Calculated properties

1T-TaS$_2$, two-dimensional (2D) nanosheet, 1L nanosheet; PBE+D3(BJ); workfunction 5.04 eV; vs experimental value: TaS2 (P-3m1): work function = 5.2 eV
molysite (FeCl$_3$), two-dimensional (2D) nanosheet, 2-layer stack; rVV10 (remark: not the ground state); VBM depth below vacuum 7.26 eV
ZnHgSe$_2$ in P6$_3$mc, (10$\bar{1}$0)-oriented surface, 10.8 Å thick layer; PBE+D4; conduction band minimum below the vacuum level 4.71 eV
WGeSi in I4mm; optB88-vdW; electronic density of states near the Fermi level (within about 0.4 eV) 0.198 states/eV per atom
CuRh in P$\bar{6}$m2; PBE; unit-cell parameter a 2.669 angstrom; lattice constant c 4.314 angstrom; D$_{calc}$ 10.39 g/cc; mean nearest-neighbor separation 2.651 angstrom; shortest interatomic distance d$_{min}$ 2.651 angstrom
MoHfO$_5$ in Cm, (010)-oriented surface, 9.6 Å thick layer; HSE06@PBE (remark: doubtful: the cells may differ in a second way, such as a distortion that only some of them made, so their differences needn't come from the stated change); calculated direct band gap 3.396 eV
Ti2CrN3 in Immm, (001) surface, 8.8 Å film; PBEsol; workfunction 3.40 eV
Si$_2$CGe in P3m1, (11$\bar{2}$0)-oriented surface, 3.5 Å thick layer; LDA; calculated direct band gap 0.666 eV